When Mg₂GdNi₉ intermetallic (R3̄m, rhombohedral) is calculated with DFT (PBEsol), the lattice parameter a is 4.788 Å and the lattice parameter c is 23.34 Å.
We ran r2SCAN meta-GGA on the Al_Si defect in titanium nickel silicide (TiNi₂Si₂) (I4/mmm, tetragonal) (10% Al) and found that its lattice parameter a is 3.591 Å, its lattice parameter c is 9.961 Å, its average nearest-neighbor distance at the 5-coordinate dopant site is 2.309 Å and its lattice volume change on a per-atom basis is 0.890 %.
We ran r2SCAN meta-GGA on nickel bismuth oxide (NiBi₂O₆) (P4₂/mnm, tetragonal) and found that its lattice parameter a is 4.816 Å and its lattice parameter c is 9.735 Å.
We ran r2SCAN+rVV10 on ordered GeS₀.₅Te₀.₅ (Pmc2₁, orthorhombic) and found that its lattice parameter a is 3.876 Å, its cell parameter along the b axis is 4.616 Å and its lattice parameter c is 11.09 Å.
We ran r2SCAN meta-GGA on LaScPt₂Zn intermetallic (I4̄m2, tetragonal) and found that its lattice parameter a is 4.091 Å, its lattice parameter c is 12.47 Å, its volumetric mass density is 10.17 g/cm³, its avg. NN distance rNN is 2.790 Å and its minimum atomic pair distance r_min is 2.687 Å.
When the Si_As defect (site 2 of 2) in In₆PAs₂Sb₃ (P3m1, trigonal) (1 in 6) is calculated with r2SCAN meta-GGA, the lattice parameter a is 4.440 Å, the lattice parameter c is 21.93 Å, the average nearest-neighbor distance at the 4-coordinate dopant site is 2.596 Å and the lattice volume change on a per-atom basis is -0.440 %.
When Al₂BAs₃ (Imm2, orthorhombic) is calculated with r2SCAN meta-GGA, the lattice parameter a is 3.769 Å, the cell parameter along the b axis is 11.43 Å and the lattice parameter c is 5.465 Å.
When S substituting for O (next to 3 Ni) in Ni3Zn2O8 (C2/m) (12.5% S) is calculated with r2SCAN meta-GGA, the lattice parameter a is 9.059 Å, the cell parameter along the b axis is 5.772 Å, the lattice parameter c is 5.214 Å, the average nearest-neighbor distance at the 3-coordinate dopant site is 2.020 Å and the lattice volume change on a per-atom basis is 5.415 %.
We ran r2SCAN meta-GGA on Y substituting for Nb in B-Nb2O5 (C2/c) (8.33% Y) and found that its lattice parameter a is 12.87 Å, its cell parameter along the b axis is 4.941 Å, its lattice parameter c is 5.655 Å, its average nearest-neighbor distance at the 6-coordinate dopant site is 2.246 Å and its lattice volume change on a per-atom basis is 2.796 %.
We ran r2SCAN meta-GGA on a 2D slab of Ge₂PtSe₂Te₂ and found that its lattice parameter a is 3.812 Å, its cell parameter along the b axis is 11.45 Å and its geometric thickness (center to center of the outermost atoms) is 6.262 Å.
When the Cd_In defect in Zr₂Pd₂Ag₂InAl (P4̄m2, tetragonal) (1 in 4) is calculated with r2SCAN meta-GGA, the lattice parameter a is 4.631 Å, the lattice parameter c is 6.645 Å, the average nearest-neighbor distance at the 14-coordinate dopant site is 3.067 Å and the lattice volume change on a per-atom basis is -0.166 %.
We ran DFT (PBEsol) on the In_Zn defect (site 1 of 3) in barium palladium zinc germanide (Ba₂PdZn₄Ge₃) (C222, orthorhombic) (1 in 12) and found that its lattice parameter a is 6.325 Å, its cell parameter along the b axis is 6.346 Å, its lattice parameter c is 10.44 Å, its average nearest-neighbor distance at the 4-coordinate dopant site is 2.739 Å and its lattice volume change on a per-atom basis is 1.838 %.
When the As_Si defect in titanium ruthenium silicide (TiRuSi) (Pnma, orthorhombic) (1 in 8) is calculated with r2SCAN meta-GGA, the lattice parameter a is 6.131 Å, the cell parameter along the b axis is 3.929 Å, the lattice parameter c is 7.207 Å, the average nearest-neighbor distance at the 9-coordinate dopant site is 2.611 Å and the lattice volume change on a per-atom basis is 0.312 %.
We ran HSE06 hybrid DFT on the Lu_Ta defect in wolframite-type GaTaO₄ (P2/c, monoclinic) (1 in 8) and found that its lattice parameter a is 4.615 Å, its cell parameter along the b axis is 5.596 Å, its lattice parameter c is 5.021 Å, its average nearest-neighbor distance at the 6-coordinate dopant site is 2.180 Å and its lattice volume change on a per-atom basis is 1.974 %.
We ran r2SCAN meta-GGA on Lu substituting for Y in cubic Laves phase YCo2 (Fd-3m) (1 in 8) and found that its lattice parameter a is 7.158 Å, its average nearest-neighbor distance at the 16-coordinate dopant site is 2.980 Å and its lattice volume change on a per-atom basis is -0.663 %.
In the lab, YCuO2 (P63/mmc) shows a = 3.522, c = 11.42 Å (powder). When 2H delafossite YCuO₂ is calculated with HSE06 hybrid DFT, the lattice parameter a is 3.527 Å and the lattice parameter c is 11.38 Å.
When the Hf_V defect in VMo₇ intermetallic (R3̄m, rhombohedral) (1 in 4) is calculated with r2SCAN meta-GGA, the lattice parameter a is 8.887 Å, the lattice parameter c is 10.89 Å, the average nearest-neighbor distance at the 8-coordinate dopant site is 2.774 Å and the lattice volume change on a per-atom basis is 1.329 %.
We ran r2SCAN meta-GGA on Ag substituting for Sn in Ba2CaSnSe4 (P2/m) (1 in 4) and found that its lattice parameter a is 7.669 Å, its cell parameter along the b axis is 4.502 Å, its lattice parameter c is 7.785 Å, its average nearest-neighbor distance at the 6-coordinate dopant site is 3.181 Å and its lattice volume change on a per-atom basis is -0.102 %.
We ran r2SCAN meta-GGA on the Sr_La defect in calcium lanthanum palladium phosphide (CaLaPd₅P₂) (P4/mmm, tetragonal) (1 in 4) and found that its lattice parameter a is 4.225 Å, its lattice parameter c is 8.720 Å, its average nearest-neighbor distance at the 16-coordinate dopant site is 3.178 Å and its lattice volume change on a per-atom basis is -0.201 %.
When Al substituting for V in VPt3 (Pm-3m) (1 in 8) is calculated with r2SCAN meta-GGA, the lattice parameter a is 3.899 Å, the average nearest-neighbor distance at the 12-coordinate dopant site is 2.766 Å and the lattice volume change on a per-atom basis is -0.152 %.
When the Cu_Si defect in SiN₂ (Pa3̄, cubic) (1 in 8) is calculated with r2SCAN meta-GGA, the lattice parameter a is 4.468 Å, the average nearest-neighbor distance at the 6-coordinate dopant site is 1.976 Å and the lattice volume change on a per-atom basis is 1.844 %.
When the Cr_Mo defect in powellite (CaMoO₄) (1 in 4) is calculated with r2SCAN meta-GGA, the lattice parameter a is 5.201 Å, the lattice parameter c is 11.46 Å, the average nearest-neighbor distance at the 4-coordinate dopant site is 1.665 Å and the lattice volume change on a per-atom basis is -0.784 %.
When the In_Ta defect (3-fold site) in hexagonal perovskite Ba₅Ta₄O₁₅ (1 in 4) is calculated with r2SCAN meta-GGA, the lattice parameter a is 5.798 Å, the lattice parameter c is 12.10 Å, the average nearest-neighbor distance at the 3-coordinate dopant site is 2.120 Å and the lattice volume change on a per-atom basis is 2.066 %.
We ran r2SCAN meta-GGA on the Ca_Nb defect in alpha-NbPd₃ (1 in 9) and found that its lattice parameter a is 3.924 Å, its lattice parameter c is 8.032 Å, its average nearest-neighbor distance at the 12-coordinate dopant site is 2.876 Å and its lattice volume change on a per-atom basis is 1.264 %.